DFT results

[vdW-DF-cx] Ta2O5 in Cmmm, (100) in-plane biaxial strain of +1.2%: V/N = 14.1 Å³/atom [expt.: unstrained Ta2O5 (Pmmm): volume 12.73 Å³/atom (diffraction)]
[GGA-PBEsol] TaMo2CN2 in Cm: V/N = 10.2 Å³/atom
[HSE] face-centered cubic Pt, ε_[001] = +3%, uniaxial: V/N = 15.2 Å³/atom [expt.: unstrained Pt (Fm-3m): volume 15.09 Å³/atom (diffraction)]
[HISS] K2NaNbSe4 in I-42m: V/N = 30.2 Å³/atom
[PET-OMAD-S (machine-learned potential)] PtZnIn2 in P63/mmc: V/N = 19.0 Å³/atom
[PBEsol+D3(BJ)] BaZrSb2O8 in P-3m1: V/N = 17.4 Å³/atom
[r2SCAN+rVV10] HfSeTe in P-3m1: V/N = 27.9 Å³/atom
[r²SCAN] Sr4PbS5 in I4/mmm: V/N = 27.4 Å³/atom
[MACE-MPA-0 (machine-learned potential)] K2SrNi2S4 in C2/m: V/N = 25.1 Å³/atom
[optB88-vdW] SnCl3 in R-3: V/N = 33.7 Å³/atom
[r²SCAN] ordered Hf0.5Zr0.5Si2C3 in Cm: V/N = 12.1 Å³/atom
[HSE] Rb3BAs2 in C2/c, pressure: 3 GPa: V/N = 30.7 Å³/atom [expt.: Rb3BAs2 (C2/c) at ambient pressure: volume 34.62 Å³/atom (diffraction)]
[LDA] MgLaCu2 in Fm-3m, (111) in-plane biaxial strain of +1.2%: V/N = 19.0 Å³/atom
[GGA-PBEsol] BaLaH5 in C2/c: V/N = 15.4 Å³/atom
[HSE] LiMg3Ge8 in R-3m: V/N = 20.5 Å³/atom
[r²SCAN] ordered Cd0.25Hg0.75Te in R3m, pressure: 1.5 GPa: V/N = 34.3 Å³/atom